With PBE+U, we obtain for Co2GeWO7 (space group Cm) (lattice parameters set to Co2SnWO7 values) a largest spin moment on one atom of 2.634 μB. With DFT-PBEsol, we obtain for Mo3Ti (space group R-3m) a lowest optical phonon at the zone centre (negative if imaginary) of 183.6 cm⁻¹. With DFT-PBEsol, we obtain for HgZn2SeTe2 (space group P3m1) (-3.6% biaxial strain in the (0001) plane) a lowest optical phonon at the zone centre (negative if imaginary) of 19.53 cm⁻¹. With PBE+D3(BJ), we obtain for Sb2GaP3 (space group Imm2) (lattice parameters set to In2GaP3 values) a density of states within about 0.2 eV of the Fermi level of 0.526 states/eV per atom. Calculations on PdNi (space group Pm-3m) (under 1.5 GPa pressure) with EAM (force field) yield a volume of 13.2 Å³ per atom. With DFT-PBE, we obtain for IrSi (space group P213) a density of 13.49 g/cm³, a mean distance to the nearest neighbour of 2.483 Å, a lattice constant a of 4.770 Å and a mean distance from the Ir site to its 13 nearest neighbours of 2.748 Å. In the lab, IrSi (Pnma) shows a density of 13.065 g/cm³ (X-ray). Calculations on ordered In0.5Ga0.5Sb (space group P3m1) with PET-OMat-S+D3(BJ) (machine-learned potential) yield a lowest optical phonon at the zone centre (negative if imaginary) of 26.45 cm⁻¹. With DFT-PBEsol, we obtain for AlRh (space group R-3m) a density of states within about 0.2 eV of the Fermi level of 0.695 states/eV per atom and a mean Fermi velocity of 5.305 10⁵ m/s. With DFT (LDA), we obtain for GeC (space group P63/mmc) a volume of 15.7 Å³ per atom. Calculations on In2LiAgPt4 (space group P4/mmm) with DFT-PBEsol yield a density of states within about 0.2 eV of the Fermi level of 0.265 states/eV per atom. Calculations on Hf3SiO8 (space group Immm) with DFT-PBEsol yield a calculated band gap of 2.68 eV. Calculations on Al2In3As2Sb3 (space group R3m) with PET-OMAD-S (machine-learned potential) yield a volume of 29.6 Å³ per atom. Calculations on TiVSiGe (space group Pmm2) with SevenNet-l3i5 (machine-learned potential) (remark: doubtful: it relaxed to a cell whose proportions differ from the given one's by over 8%) yield a volume of 15.0 Å³ per atom. Calculations on 4H-SiC (space group P63mc) with DFT (LDA) yield a volume of 10.3 Å³ per atom. In experiments on SiC (R3m), the volume is 10.33 Å³/atom (diffraction). With HSE06@PBE, we obtain for W4Se7Te (space group Pm) (-1.6% biaxial strain in the (001) plane) a calculated smallest direct gap of 1.472 eV. With r²SCAN+D3(BJ), we obtain for NbGa2SbO8 (space group Cm) a mean electronic relative permittivity of 3.994 and a long-wavelength refractive index (mean over directions) of 1.998. With DFT-PBEsol, we obtain for HfZr2Ti2N5 (space group Immm) a lattice constant a of 3.120 Å, a lattice constant b of 4.425 Å, a lattice constant c of 15.65 Å, a density of 8.097 g/cm³, a mean distance to the nearest neighbour of 2.183 Å and a shortest distance from Hf to its first shell of neighbours of 2.186 Å. With DFT-PBEsol, we obtain for In6S7 (space group P21/m) (under 6 GPa pressure) a volume of 20.4 Å³ per atom. When In6S7 (P21/m) at ambient pressure is measured, the volume is 22.86 Å³/atom (diffraction). With PBE+U, we obtain for IrCoBa3O6 (space group C2/c) a magnetic moment of 0.18 μB per atom. With MS2, we obtain for cubic perovskite AlLaO3 (uniaxial strain ε = -2% along [001]) a volume of 10.7 Å³ per atom. When unstrained AlLaO3 (Pm-3m) is measured, the volume is 11.08 Å³/atom (diffraction). Calculations on InScSi2O7 (space group C2) with DFT-PBE yield an electron effective mass of 0.53 electron masses. Calculations on WCeSr2S6 (space group P4/mmm) with LDA (VWN) (remark: doubtful) yield a magnetic moment of 0.00 μB per atom. Calculations on gray antimony (Sb) (-2% (0001) biaxial strain) with DFT-PBE yield an energy relative to the unstrained cell of 7.531 meV/atom and a mean in-plane stress, positive in tension of -1.595 GPa. With MS2, we obtain for ordered Ga0.5Al0.5N (space group P3m1) (-0.5% (0001) biaxial strain) a calculated smallest direct gap of 2.642 eV. Calculations on fcc Ti with DFT-PBE yield an elastic constant C44 of 58.99 GPa, a Poisson's ratio (Hill average) of 0.343, a longitudinal speed of sound in a polycrystal of 5.859 km/s, a transverse speed of sound in a polycrystal of 2.863 km/s and an elastic Debye temperature of 370.4 K. In the lab, Ti (P63/mmc) shows a Poisson's ratio of 0.34 (>99% purity), a longitudinal speed of sound of 6170 m/s, or 6.17 km/s (293 K) and a transverse speed of sound of 3125 m/s (298 K). In the lab, Ti (hexagonal, P63/mmc) shows a Debye temperature of 426 K (approximate). With DFT (r2SCAN), we obtain for BiTaO4 (space group Cmmm) a calculated band gap of 2.17 eV. Experiment gives BiTaO4 (P-1) a band gap of 2.77 eV (powder, UV-visible diffuse reflectance). Calculations on Ga6TeS2Se3 (space group P321) (-1.2% biaxial strain in the (0001) plane) with HSE06@PBE yield a calculated smallest direct gap of 2.080 eV. Calculations on CdZnB4H16 (space group Cmm2) with DFT (LDA) (remark: doubtful: it includes the strain energy of another functional's geometry) yield a formation energy of -0.09 eV per atom. Calculations on YOI (space group P4/nmm) with hybrid DFT (HSE06) yield a calculated smallest direct gap of 4.578 eV. Calculations on TaAlPb2O6 (space group P4/mmm) with mBJ yield a calculated smallest direct gap of 2.237 eV. Calculations on ordered In0.5Ga0.5Bi (space group P4/mmm) (+4.5% (001) biaxial strain) with DFT-PBE yield a lattice constant a of 4.215 Å, a lattice constant c of 6.645 Å, a density of 8.476 g/cm³, a mean distance to the nearest neighbour of 3.285 Å, a shortest distance from Bi to its first shell of neighbours of 3.249 Å and a longest distance from Bi to its first shell of neighbours of 4.215 Å. Calculations on Bi2SbTe3 (space group P-3m1) (-0.8% biaxial strain in the (0001) plane) with DFT (LDA) yield a density of states within about 0.2 eV of the Fermi level of 0.665 states/eV per atom.